{"compound": "trigonal KIrO2", "space_group": "P-3m1", "method": "GAM", "hole mass (harmonic mean over directions) [m_e]": 2.228, "shear modulus (Hill average) [GPa]": 47.02, "Young's modulus (Hill average) [GPa]": 122.2, "elastic constant C11 [GPa]": 220.8, "elastic constant C12 [GPa]": 72.02}
{"compound": "tetragonal NaCdAsO4", "space_group": "I-4", "method": "HSE", "calculated band gap [eV]": 4.11}
{"compound": "tetragonal FeGe2", "space_group": "P4/mmm", "system": "AFM, alternating (100) planes", "lab value": "FeGe2 (I4/mcm): ordered moment 1.2 μB (for Fe)", "method": "r²SCAN", "density of states within about 0.4 eV of the Fermi level [states/eV per atom]": 0.445, "largest spin moment on one atom [μB]": 1.460, "energy relative to the ferromagnetic start [meV per Fe atom]": 22.87}
{"compound": "hexagonal VPb2", "space_group": "P6222", "method": "r²SCAN", "remark": "not the ground state", "density [g/cm³]": 10.33, "mean distance to the nearest neighbour [Å]": 3.172, "lattice constant a [Å]": 5.617, "lattice constant c [Å]": 8.215, "mean distance from the Pb site to its 10 nearest neighbours [Å]": 3.221}
{"compound": "orthorhombic Mg2AgF5", "space_group": "Cmcm", "system": "biaxially strained by +2% in the (001) plane, cell otherwise fixed", "method": "HSE", "calculated band gap [eV]": 4.36}
{"compound": "antiperovskite Sc3InN", "system": "ε = +1.5% along [001], all other strain components zero", "method": "MACE-MPA-0 (machine-learned potential)", "energy relative to the unstrained cell [meV/atom]": 2.157, "uniaxial stress, positive in tension [GPa]": 2.527}
{"compound": "Hf2Al2NbN5", "space_group": "R-3m", "method": "PET-OMat-S (machine-learned potential)", "remark": "without LO-TO splitting", "highest zone-center phonon frequency [cm-1]": 693}
{"compound": "orthorhombic SrPd5Ge2", "space_group": "Immm", "system": "9 GPa", "method": "r²SCAN", "volume [Å³/atom]": 16.8}